Compound; Symmetry; Case; Theory; Remark; Result; observed
K2AcLaS4; No. 10; -; AM05; doubtful: it includes the strain energy of another functional's geometry; energy of formation -1.8 eV/atom; -
Cs2KZrOCl5; No. 107; -; r²SCAN+rVV10; -; volume 30 Å³/atom; -
InGa3Sb4; No. 156; -; r2SCAN; -; energy of formation -0.2 eV/atom; -
half-Heusler NbIrSn; -; biaxially strained by +1.6% in the (001) plane, cell otherwise fixed; PBEsol; -; calculated band gap 0.6 eV; -
AuCN; No. 183; -; HSE06+D3(BJ); -; calculated band gap 1.6 eV; -
Pb2SnF8; No. 12; -; SevenNet-0 (machine-learned potential); -; bulk modulus 39 GPa; -
Hg2Zn3S5; No. 160; under uniaxial strain of +1% in the [11-20] direction; Stillinger-Weber (force field); -; "energy relative to the unstrained cell 0.586 meV/atom; uniaxial stress, positive in tension 0.880 GPa"; -
MgMoO4; No. 88; -; PET-MAD-S 1.6 (machine-learned potential); -; volume 11 Å³/atom; MgMoO4 (C2/m): volume = 13.23 Å³/atom (293 K, diffraction)
ZrVCr4; No. 216; -; HSE06; -; "longitudinal speed of sound in a polycrystal 6.624 km/s; transverse speed of sound in a polycrystal 2.963 km/s; elastic Debye temperature 419.3 K"; -
CsRbK2ZnP2; No. 160; -; PBEsol; -; "hole mass (harmonic mean over directions) 1.425 m_e; shear modulus (Hill average) 6.89 GPa; Young's modulus (Hill average) 18.17 GPa; elastic constant C11 28.44 GPa; elastic constant C12 10.06 GPa"; -
GaZrCN; R3m; -; MACE-MPA-0 (machine-learned potential); -; volume 12 Å³/atom; -
Mg2Sb2O7; No. 12; -; HSE06; -; "calculated smallest direct gap 4.465 eV; hole mass (harmonic mean over directions) 4.352 m_e; shear modulus (Hill average) 37.20 GPa; Young's modulus (Hill average) 98.28 GPa; Poisson's ratio (Hill average) 0.321; longitudinal speed of sound in a polycrystal 5.630 km/s"; -